Computed values

Y5C (R-3m); r2SCAN; electronic DOS in a window of about ±0.2 eV centered on the Fermi energy 1.127 states/eV per atom
C5H16N2O10P2 (P-1, #2), P = 0.5 GPa; r2SCAN+D3(BJ); theoretical direct gap E_g,dir 4.806 eV
cubic perovskite SrNbO3 (Pm-3m); r2SCAN; formation enthalpy -3.09 eV per atom
Zr4Pd4Cu4Ga2AlIn (I-42m); r2SCAN; formation enthalpy -0.57 eV per atom
ScIn2B2N5 (R3m); PET-OMat-S (machine-learned potential); lowest optical phonon frequency at Γ (imaginary shown as negative) -162.2 1/cm
Cu1 Ir1 O4 (Cmmm, #65); HSE06 (remark: doubtful: the run may have ended in a false, metastable or unconverged electronic or spin state); electronic DOS in a window of about ±0.2 eV centered on the Fermi energy 0.170 states/eV per atom; spin polarization ratio near the Fermi energy 7.57 %; highest spin moment of any atom 0.818 Bohr magnetons
As1 F1 O1 (P2_1, #4), initialized in the P21 phase; rev-vdW-DF2; lattice parameter a 4.003 Å; lattice constant b 4.407 Å; c-axis length 5.633 Å; calculated density 3.693 g/cm^3; average nearest-neighbor distance 1.814 Å; angle between the a and c axes of the conventional cell 95.89 °
manganese monoxide (R3m, #160); r2SCAN (remark: not the ground state); calculated density 4.330 g/cm^3; average nearest-neighbor distance 2.065 Å; lattice parameter a 3.408 Å; c-axis length 24.34 Å; mean distance between the manganese site and the 4 closest atoms 2.068 Å [experimental value: MnO (Fm-3m): density 5.39 g/cm³ (single crystal, 298 K)]
lanthanum diphosphide (Fm-3m, #225); HSE06; formation enthalpy -0.23 eV per atom
Au1 Ni1 S2 (C2/c, #15); r2SCAN; lattice parameter a 14.33 Å; lattice constant b 3.449 Å; c-axis length 5.846 Å; calculated density 7.740 g/cm^3; average nearest-neighbor distance 2.259 Å; angle between the a and c axes of the conventional cell 108.3 °
C32H34N2O2S2 (P-1, #2); r2SCAN+D3(BJ); lattice parameter a 5.022 Å; calculated density 1.396 g/cm^3; average nearest-neighbor distance 1.165 Å [experimental value: a = 5.055, b = 8.317, c = 16.473 Å (single crystal, 173 K, single-crystal X-ray diffraction, on the paper's own axes)]
L12 VPd3, (001)-plane biaxial strain: -0.5%; WC; electronic DOS in a window of about ±0.2 eV centered on the Fermi energy 1.195 states/eV per atom; spin polarization ratio near the Fermi energy 88.32 %; highest spin moment of any atom 1.341 Bohr magnetons